Calculated properties

Within LDA, Cd3Zn2O5 (I4/mmm, tetragonal) (remark: doubtful) is found to have a mean density of states in a window of roughly ±0.2 eV centred on EF of 0.039 states/eV per atom. Within PBEsol, rock-salt SnSe (Fm-3m, cubic) (remark: without LO-TO splitting) is found to have a highest optical phonon frequency at Γ of 39 cm-1. Within PBE, Hf6TaSi7 (C2/m, monoclinic) is found to have a theoretical density of 9.114 g/cc, a mean distance to the closest neighbouring atom of 2.641 Å, a lattice constant a of 12.50 Å, a cell length b of 3.763 Å, a lattice parameter c of 11.28 Å and a conventional unit cell angle β of 95.70 deg. Cu3PSb (Pmm2) (on the lattice of Cu3PAs) was studied in r²SCAN+D3(BJ), where its mean density of states in a window of roughly ±0.2 eV centred on EF equals 0.428 states/eV per atom. CaMgFeH6 (F-43m, cubic) ((110) biaxial strain, ε = -1.5%) was studied in PBEsol, where its theoretical density equals 2.914 g/cc, its mean distance to the closest neighbouring atom equals 1.740 Å, its d_min(Ca–first shell) equals 2.317 Å, its distance from Ca to its farthest first-shell neighbor equals 2.372 Å and its lattice strain Δd/d0 of the (110) planes equals 0.891 %. CdS (P63mc, hexagonal) was studied in PBE, where its average volume per atom equals 25.9 Å3/atom. In the lab, CdS (F-43m) shows a volume of 24.81 Å³/atom (diffraction). CdGa2As2 (Cmmm, orthorhombic) was studied in r²SCAN+D3(BJ), where its distance from Ga to its farthest first-shell neighbor equals 2.840 Å. FePt2Ni (P4/mmm) (+1.2% uniaxial strain along [001]) was studied in MACE-MPA-0 (machine-learned potential), where its average volume per atom equals 13.9 Å3/atom.